{"compound": "sodium copper titanium oxide NaCu3Ti2O6", "space_group": "C2/m", "method": "r²SCAN+U", "crystal density [g/cc]": 4.71, "ΔE vs. competing phases [meV atom⁻¹]": 2}
{"compound": "AgNpO4", "space_group": "P21/c", "method": "r²SCAN", "crystal density [g/cc]": 8.19, "ΔE vs. competing phases [meV atom⁻¹]": 40, "cohesive energy (E_coh) [eV per atom]": 5.10}
{"compound": "BaZn2As2O8", "space_group": "R-3", "expt.": "BaZn2As2O8 (P21/c): volume 15.90 Å³/atom (diffraction)", "method": "r²SCAN", "volume per atom [Å³/atom]": 13.1}
{"compound": "cesium vanadium sulfide CsV4S8", "space_group": "C2", "method": "r²SCAN", "calculated min. direct gap [eV]": 0.37}
{"compound": "In3SeS3", "space_group": "R3m", "system": "wavelength: 555, thickness: 200", "method": "PBEsol", "plasma energy (minimum over polarisation directions) [eV]": 1.20, "ratio of the two largest principal plasma energies (smaller/larger)": 1, "spectral reflectance at 555 nm [%]": 28, "plasmonic figure of merit −ε′/ε″ at 555 nm": 0.00, "lightness in CIE L*a*b* colour space": 59, "redness (a*)": -3}
{"compound": "potassium magnesium telluride K2Mg3Te4", "space_group": "Pm", "method": "r²SCAN+rVV10", "remark": "without LO-TO splitting", "highest-frequency Γ mode without LO–TO splitting [cm⁻¹]": 306}
{"compound": "monocalcium aluminate", "space_group": "P21/m", "method": "r²SCAN, harmonic", "highest frequency in the r²SCAN phonon dispersion [cm⁻¹]": 843, "minimum phonon frequency at zone-boundary points that double the primitive cell (r2SCAN, imaginary shown as negative) [cm⁻¹]": 76, "upper edge divided by lower edge of the lowest-frequency gap in the r2SCAN phonon spectrum (set to 1 without a gap)": 1}
{"compound": "GaCa2ON", "space_group": "P4/nmm", "method": "r²SCAN", "G [GPa]": 67, "Young's modulus E [GPa]": 163}
{"compound": "cobalt dioxide", "space_group": "P42/mnm", "method": "r²SCAN", "total magnetic moment per atom [Bohr magnetons per atom]": 0.33}
{"compound": "ScAl2N3", "space_group": "Pmn21", "method": "r²SCAN", "G [GPa]": 106, "Young's modulus E [GPa]": 268}
{"compound": "Zr4Hf3Sc8CdN16", "space_group": "R3m", "method": "r²SCAN", "formation energy [eV per atom]": -1.96}
{"compound": "distrontium cuprate", "space_group": "Immm", "method": "r²SCAN+U", "bulk modulus B [GPa]": 108}